Compound & Symmetry & measured & Method & Volume [Å³ per atom] \\
\hline
CsBe2PuF8 & C2, #5 & - & r2SCAN+U & 15.9 \\
Sr2LaAg2 & P4/mbm, #127 & - & r²SCAN & 33.1 \\
Cs5UO6 & C2/m, #12 & - & r²SCAN & 24.0 \\
PrMoO4 & C2/c, #15 & - & r2SCAN+U & 13.5 \\
La2IrZn5 & Cmcm & - & r²SCAN & 20.0 \\
CoNi14Rh & Amm2, #38 & - & r²SCAN & 10.8 \\
antiperovskite Ni3ZnC & - & - & r²SCAN & 10.4 \\
Gd3Si2O8Br & Ima2, #46 & - & r²SCAN & 14.2 \\
Ta2O2(SO4)3 & Pna2_1, #33 & - & r²SCAN & 13.3 \\
Na2Cu2MnSe4 & C2/m, #12 & - & r²SCAN & 20.2 \\
CaFe2Al10 & Cmcm, #63 & - & r²SCAN & 15.6 \\
K2CdP2O6 & C2/m, #12 & - & r²SCAN & 14.3 \\
Ra3Al2Ge2 & Immm, #71 & - & r²SCAN & 34.4 \\
LiTl3U3Se8 & R-3m, #166 & - & r2SCAN+rVV10 & 30.0 \\
TcP2O7 & P21 & - & r²SCAN & 13.2 \\
Pu2SiO5 & C2/c, #15 & - & r2SCAN+U & 15.0 \\
YCoSn & P-62m, #189 & - & r²SCAN & 20.2 \\
Pd5Au4In & P4/mmm, #123 & - & r²SCAN & 16.5 \\
AgPbAsTe3 & P21/m & - & r2SCAN+rVV10 & 28.7 \\
Sc2MoAl3 & R-3m, #166 & - & r²SCAN & 18.1 \\
Ba3CoSn2O9 & P-3m1, #164 & - & r2SCAN+U & 13.6 \\
RbAuH & Cmmm, #65 & - & r2SCAN+rVV10 & 23.6 \\
Cs2TlBr5 & Pnma, #62 & volume 37.94 Å³/atom (diffraction) & r2SCAN+rVV10 & 37.4 \\
VFe2 & I4/mmm, #139 & - & r²SCAN & 12.3 \\
Cs2Pa2NpSe6 & C2/m, #12 & - & r2SCAN+rVV10 & 36.1 \\
Ce2NSCl2 & Pmc2_1, #26 & - & r2SCAN+rVV10 & 20.3 \\
La2Ir5Ge4 & Fmmm, #69 & - & r²SCAN & 18.9 \\
La12Ag5In & Immm, #71 & - & r²SCAN & 32.1 \\
YTi6Ge4 & R-3m, #166 & - & r²SCAN & 17.5 \\
Y5Ni2Sn & I4/mcm, #140 & - & r²SCAN & 24.7 \\
V2CrGa & P4/mmm, #123 & - & r²SCAN & 13.6 \\
La4InTe3 & I4/mmm, #139 & - & r2SCAN+rVV10 & 34.2 \\